Calculated properties

crystal & space group & system & functional & result & experiment \\
\hline
hexagonal CuMg5 & P-62m, No. 189 & (10-10) face, 4.6 Å film & LDA & work function 3.52 eV & - \\
hexagonal AgGe2La2Pd & P-6m2, No. 187 & (11-20) face, 6.6 Å film & HISS & work function 3.84 eV & - \\
tetragonal AgPt6Sn & P4/mmm, No. 123 & substitutional Li on the Ag site (Li_Ag), 1 in 4 & LDA & density of states within about 0.4 eV of the Fermi level 0.833 states/eV per atom & - \\
orthorhombic InZnZr2 & Pmmm, No. 47 & (110) face, 9.9 Å film & WC & density of states within about 0.2 eV of the Fermi level 0.974 states/eV per atom & - \\
trigonal Al3Fe8Nb & P3m1, No. 156 & - & TM & density of states within about 0.4 eV of the Fermi level 0.816 states/eV per atom; spin polarisation near the Fermi level 1.40 %; largest spin moment on one atom 1.956 μB & - \\
ZrCoSi & P21/m & (010) surface, 3.8 Å film & LDA & work function 3.48 eV & - \\
rhombohedral Ir3Sc4 & R-3m, No. 166 & (0001) face, 14.6 Å film & HSE12s & work function 2.88 eV & - \\
rhombohedral BaMgPdZn & R3m, No. 160 & substitutional In on the Mg site (In_Mg), 1 in 8 & MS1 & density of states within about 0.4 eV of the Fermi level 0.538 states/eV per atom & - \\
Ta6Cr5Mn & Immm & - & PBEsol & volume 14.3 Å³ per atom & - \\
PtGaAl4 & I41/amd & (110) surface, 6.3 Å film & LDA & work function 4.59 eV & - \\
trigonal AlIn2La6 & P31m, No. 157 & neutral vacancy on the In sublattice (V_In), 27-atom cell & HSE06 & density of states within about 0.4 eV of the Fermi level 0.918 states/eV per atom & - \\
cubic HgTb & Pm-3m, No. 221 & - & r2SCAN & volume 25.6 Å³ per atom & volume = 24.88 Å³/atom (diffraction) \\